{"formula": "KAgI2", "sg": "P-3m1, trigonal", "xc": "PET-MAD-S 1.6 (machine-learned potential)", "mean atomic volume [Å^3/atom]": 35}
{"formula": "B20 CoSi", "case": "external pressure of 2 GPa", "xc": "DFT-PBE", "mean atomic volume [Å^3/atom]": 11}
{"formula": "Cs2Pb2Cl5Br", "sg": "Cmmm, orthorhombic", "case": "[010]–[100] shear strain: +4.5%", "xc": "DFT (LDA)", "calculated lowest direct bandgap [eV]": 1.717}
{"formula": "GaAlO3", "sg": "Cm, monoclinic", "case": "-0.75% (001) biaxial strain", "xc": "DFT-PBEsol", "maximum distance from O to its first-shell neighbors [angstrom]": 2.037, "εzz (z normal to the (001) plane) [%]": 0.472}
{"formula": "La2MnTiO6", "sg": "Fm-3m, cubic", "xc": "PET-OMat-S (machine-learned potential)", "mean atomic volume [Å^3/atom]": 13}
{"formula": "LuScTa2O8", "sg": "P2, monoclinic", "xc": "DFT-PBE", "remark": "doubtful", "harmonic average of the effective mass of holes over crystal directions [m0]": 2.463}
{"formula": "AlLaFe2O6", "sg": "R3, rhombohedral", "xc": "DFT-PBEsol", "D_calc [g/cm3]": 5.754, "mean nearest-neighbor separation [angstrom]": 1.965, "a-axis length [angstrom]": 5.195, "unit-cell parameter c [angstrom]": 13.84, "mean distance d_avg of the 6 nearest atoms from the La site [angstrom]": 2.466}
{"formula": "Sc5AlN6", "sg": "C2/m, monoclinic", "xc": "PET-MAD-S 1.6 (machine-learned potential)", "lowest zone-center optical phonon frequency (negative if imaginary) [cm⁻¹]": 183.5}
{"formula": "Ga4SeS3", "case": "sheet", "xc": "DFT (LDA)", "calculated lowest direct bandgap [eV]": 2.512}
{"formula": "Ga3AlIn2N6", "sg": "P31m, trigonal", "case": "[1-100] axis strained uniaxially by -3%", "xc": "PET-OMat-S+D3(BJ) (machine-learned potential)", "strain energy Es [meV atom⁻¹]": 8.591, "σ_uniaxial (tensile > 0) [GPa]": -7.367}
{"formula": "InGaS3", "sg": "R-3, rhombohedral", "xc": "MACE-MPA-0 (machine-learned potential)", "lowest zone-center optical phonon frequency (negative if imaginary) [cm⁻¹]": 60.42}
{"formula": "wurtzite BN", "case": "[0001] axis strained uniaxially by +1%", "experiment": "unstrained BN (F-43m): volume 5.91 Å³/atom (diffraction)", "xc": "DFT-PBEsol", "mean atomic volume [Å^3/atom]": 6}
{"formula": "AlGa2P3", "sg": "I-4m2, tetragonal", "case": "+1% (001) biaxial strain", "xc": "DFT-PBEsol", "εzz (z normal to the (001) plane) [%]": -0.950}
{"formula": "WReS3Se", "sg": "P3m1, trigonal", "xc": "PBE+D3(BJ)", "electronic density of states near the Fermi level (within about 0.4 eV) [states/eV per atom]": 0.438, "spin polarization ratio near the Fermi energy [%]": 9.04, "largest on-site spin moment [Bohr magnetons]": 0.278}
{"formula": "WMoO6", "sg": "P4/mmm", "case": "at 2.5 GPa", "xc": "DFT-PBEsol", "a-axis length [angstrom]": 3.786, "unit-cell parameter c [angstrom]": 7.572, "D_calc [g/cm3]": 5.748, "mean nearest-neighbor separation [angstrom]": 1.891, "minimum first-shell distance around O [angstrom]": 1.888, "maximum distance from O to its first-shell neighbors [angstrom]": 1.898}
{"formula": "Al2AsSb", "sg": "P3m1, trigonal", "case": "+2% (0001) biaxial strain", "xc": "DFT-PBEsol", "mean atomic volume [Å^3/atom]": 27}